Simulation summary

Task: estimate the r2SCAN result for Ni4CuAgIn6 (P2/m) (+1.6% uniaxial strain along [100]).
Answer: density of states within about 0.4 eV of the Fermi level 0.433 states/eV per atom, energy relative to the unstrained cell 1.888 meV/atom and uniaxial stress, positive in tension 1.985 GPa

Q: What does r²SCAN+D3(BJ) give for Pd₃TaTeSe₇ (Pm) (-1.2% uniaxial strain along [001])?
A: The density of states within about 0.4 eV of the Fermi level is 0.396 states/eV per atom.

In experiments on Mn0.50Zn0.50 (alloy, β1, CsCl type, Pm-3m), the ordered moment is 3.4 μB (for Mn, canted, total Mn moment, neutron diffraction).
Q: What does r2SCAN give for MnZn (P4/mmm) (spins up-up-down)?
A: The density of states within about 0.4 eV of the Fermi level is 0.679 states/eV per atom, the spin polarisation near the Fermi level is -33.59 % and the largest spin moment on one atom is 3.836 μB.

Q: What does BEEF-vdW give for Sc₃CoRh₂Pt₆ (C2/m) (-3.6% biaxial strain in the (001) plane, other dimensions held)?
A: The density of states within about 0.4 eV of the Fermi level is 0.795 states/eV per atom, the spin polarisation near the Fermi level is -14.35 % and the largest spin moment on one atom is 1.424 μB.

Task: estimate the r2SCAN result for Ti8CoZn3 (P4/mmm).
Answer: density of states within about 0.4 eV of the Fermi level 0.749 states/eV per atom, spin polarisation near the Fermi level 1.68 % and largest spin moment on one atom 1.220 μB

Task: estimate the HSE06 result for NbW₂MoS₈ (P3m1) (+2.4% uniaxial strain along [1-100]).
Answer: density of states within about 0.4 eV of the Fermi level 0.169 states/eV per atom

Task: estimate the PBEsol result for Mo4Au3O12 (Im-3) (-2% biaxial strain in the (001) plane).
Answer: density of states within about 0.4 eV of the Fermi level 0.312 states/eV per atom, energy relative to the unstrained cell 14.72 meV/atom and mean in-plane stress, positive in tension -9.948 GPa

Task: estimate the PBEsol result for Nb₄Co₃Ni₃Cu₂ (Pm) (+1.6% biaxial strain in the (001) plane, other dimensions held).
Answer: density of states within about 0.4 eV of the Fermi level 1.282 states/eV per atom, energy relative to the unstrained cell 10.42 meV/atom and mean in-plane stress, positive in tension 7.901 GPa

Q: What does PBEsol give for Fe₉Mo₃Co₂ (Amm2) (at 10 GPa)?
A: The density of states within about 0.4 eV of the Fermi level is 1.086 states/eV per atom, the spin polarisation near the Fermi level is -17.20 % and the largest spin moment on one atom is 2.362 μB.

Q: What does optB88-vdW give for PdPtNi₂Si₄ (P1) (P1 order with 33% unlike pairs)?
A: The density of states within about 0.4 eV of the Fermi level is 0.310 states/eV per atom.

In experiments on unstrained VAu4 (I4/m), the ordered moment is 1 μB (for V, pulsed-field magnetization).
Task: estimate the AM05 result for VAu₄ (C2/m) (+3.6% shear strain between [010] and [100]).
Answer: density of states within about 0.4 eV of the Fermi level 0.795 states/eV per atom and largest spin moment on one atom 2.015 μB

Q: What does MS-B86bl give for U₄ReOsAl₆ (P3̄m1)?
A: The density of states within about 0.4 eV of the Fermi level is 1.467 states/eV per atom, the spin polarisation near the Fermi level is 50.92 % and the largest spin moment on one atom is 2.117 μB.

Task: estimate the PBEsol result for ordered PdPtSi₀.₇₅Ge₀.₂₅ (I4mm).
Answer: density of states within about 0.4 eV of the Fermi level 0.217 states/eV per atom

Q: What does r²SCAN+rVV10 give for Co₃Ga₂SnGe (C2/c) (no spin)?
A: The density of states within about 0.4 eV of the Fermi level is 0.579 states/eV per atom.

Task: estimate the HSE06 result for Fe3CoNi8 (Cmmm).
Answer: density of states within about 0.4 eV of the Fermi level 0.204 states/eV per atom, spin polarisation near the Fermi level 8.79 % and largest spin moment on one atom 3.468 μB

Task: estimate the v2-sregTM result for Si₆C₅Sn (P3m1) (at 1 GPa).
Answer: density of states within about 0.4 eV of the Fermi level 0.239 states/eV per atom